Simulation summary

1. rutile (TiO2), (110) surface, 9.7 Å thick film: DFT-PBEsol EA 6.02 eV; vs experiment: TiO2 (rutile, P42/mnm): electron affinity 3.9 eV (approximate)
2. monoclinic ordered Sn0.5Si0.5O2 (space group Pc), (010) surface, 10.7 Å thick film: DFT-PBEsol EA 5.25 eV
3. hexagonal Rb2CO3 (space group P63/mcm), (10-11) surface, 6.1 Å thick film: DFT-r2SCAN EA 0.38 eV
4. In3GaN4 (space group Cm), (010) surface, 5.2 Å film: HSEsol EA 4.58 eV
5. 6R-PbI2, ultrathin sheet, thickness of 2 layers: PBE+D3(BJ) EA 3.78 eV
6. Pb2SnS2Se (space group P3m1), (11-20) surface, 6.4 Å film: DFT-r2SCAN EA 3.84 eV
7. TiS3 (space group P21/m), sheet, 1 layer: DFT-PBEsol EA 5.18 eV
8. WMoO6 (space group Pmn21), sheet, 3 layers: DFT-PBE (remark: doubtful) EA 6.87 eV
9. orthorhombic SrCsCl3 (space group Cmcm), (110) surface, 8.3 Å thick film: PBE+D3 EA 1.54 eV
10. rutile-type CaBr2, (001) surface, 6.6 Å thick film: DFT-PBEsol EA 1.58 eV
11. SnHf2S3Se3, ultrathin sheet: DFT-HSE06 EA 5.18 eV
12. trigonal TlKBr2 (space group P-3m1), (11-20) surface, 4.5 Å thick film: DFT-PBE EA 2.03 eV
13. orthorhombic SnTiS4 (space group Imma), (110) surface, 12.5 Å thick film: DFT-PBE EA 5.49 eV
14. trigonal Al3SbAs2 (space group P3m1), (11-20) surface, 8.3 Å thick film: HSE06@PBE EA 3.91 eV
15. trigonal Al2MgH8 (space group P-3m1), ultrathin sheet, thickness of 2 layers: r²SCAN+D3(BJ) EA 2.82 eV
16. orthorhombic ordered In0.5Ga0.5As0.5P0.5 (space group Pmc21), (010) surface, 7.2 Å thick film: DFT-PBE EA 3.78 eV
17. trigonal ordered CdSe0.5Te0.5 (space group P3m1), (11-20) surface, 8.9 Å thick film: BLYP EA 3.89 eV
18. Ga2AlAs2Sb (space group Pmn21), (100) surface, 4.1 Å film: vdW-DF-C09 EA 3.57 eV
19. ferroelectric LiNbO3 (space group R3c), (11-20) surface, 5.2 Å film: DFT-PBE EA 3.42 eV; vs experiment: LiNbO3 (R3c): electron affinity 1.5 eV
20. orthorhombic ZrSe2 (space group Pca21), (100) surface, 13.3 Å thick film: HSE06@PBE EA 2.77 eV; vs experiment: ZrSe2 (P-3m1): electron affinity 5.02 eV ((001) face, photoemission threshold minus known band gap)
21. 2H-WTe2, ultrathin sheet, thickness of 2 layers: rev-vdW-DF2 EA 3.84 eV
22. tetragonal LiOH (space group P4/nmm), ultrathin sheet, thickness of 5 layers: DFT (LDA) EA 1.21 eV
23. In3GaSe4 (space group Cm), sheet, 2 layers: HSE06@PBE (remark: doubtful) EA 4.43 eV
24. tetragonal ordered Mg0.2Cd0.8Se0.4Te0.6 (space group I-4m2), (100) surface, 9.0 Å thick film: vdW-DF EA 3.72 eV